Computed values

compound & symmetry & case & experiment & theory & remark & result \\
\hline
(11-20) ScInAlN3 surface & P3m1 & 7.8 Å thick & - & revPBE & - & EA 3.32 eV \\
MgCdHgZnS4 & P3 & - & - & LDA & - & electron effective mass 0.13 m_0 \\
SnPbGe2F8 & P1 & - & - & SevenNet-l3i5 (machine-learned potential) & doubtful: it includes the strain energy of another functional's geometry & E_form -2.25 eV per atom \\
InGa2As3 & P3m1 & v(As)⁰ defect (next to 1 Ga and 3 In), 24-atom host supercell & - & PBE & doubtful: the moment doesn't fit the electron count, so bands are partly filled on this k-mesh & calculated HOMO-LUMO gap 0.000 eV \\
CsRbPtI6 & F-43m & - & - & mBJ & doubtful & orientationally averaged effective hole mass (harmonic average) 0.909 m_0 \\
ReMoS2Se2 & C2/m & Sb(Se) defect (next to 1 Mo and 2 Re), Sb doping level: 12.5% & - & PBEsol & - & DOS near E_F (about ±0.4 eV) 0.329 states/eV per atom \\
AuBiAsCl & R3m & isolated sheet, 2 monolayers & - & vdW-DF-C09 & doubtful & workfunction 5.12 eV \\
BaSrRh4Ge4 & C2/m & - & - & PBEsol & - & bulk elastic modulus 83 GPa \\
hcp magnesium metal & P6_3/mmc & - & volume = 23.79 Å³/atom (diffraction) & MEAM (force field) & - & volume 23.2 Å³ per atom \\
(010) Ta2NbCN2 surface & Amm2 & 4.6 Å thick & - & PBE & - & surface energy 3.19 J/m² \\
(11-20) Cs4CdAsP surface & R3m & 6.2 Å thick & - & r2SCAN & - & EA 0.94 eV \\
monteponite (cadmium(II) oxide) & - & (001) facet, 18.8 Å thick & CdO (Fm-3m): mean surface energy = 0.5 J/m² (rough surface enthalpy from heat of dissolution of powder, heat of solution calorimetry) & r2SCAN+rVV10 & - & surface energy 0.98 J/m² \\